(113)-oriented ReWTa₂ surface in Cmmm; DFT-r2SCAN; work function Φ: 4.5 eV
AlO2H in Pmn21, temperature: 300; Boltzmann equation in PET-MAD, on a structure that the potential relaxed and DFT didn't; orientationally averaged κ_ph at T = 300 K from the BTE with MLIP force constants: 25.88 W/mK; lattice contribution to the thermal conductivity at 300 K, maximum over all directions (Boltzmann transport, machine-learnt potential): 34.46 W/mK; lattice thermal conductivity along the least conductive direction at 300 K (BTE, machine-learned potential): 19.48 W/mK; max-to-min anisotropy ratio of the phonon thermal conductivity at 300 K from BTE calculations with a machine-learned force field: 1.77; average isotopically pure lattice thermal conductivity at 300 K (BTE, machine-learning potential): 26.00 W/mK; MLIP-BTE average phonon linewidth normalized by frequency at 300 K: 0.80 %; vs observed: thermal conductivity 10.9 W/(m K) (polycrystal, 295 K, time-domain thermoreflectance)
CsBC₅ in P-6m2; G0W0@r²SCAN; n-type Fermi surface complexity factor N_v*K* from G0W0: 1; m_e* (G0W0, lightest direction): 0.49 m_e; G0W0 electron effective mass along the heaviest direction: 0.54 m_e; assured electron complexity factor (G0W0): 1; assured electron density-of-states effective mass (G0W0): 0.49 m_e
BeMoO₄ (beryllium molybdate) in I-4; r²SCAN+U; magnetic moment per atom: 0.0 μB/atom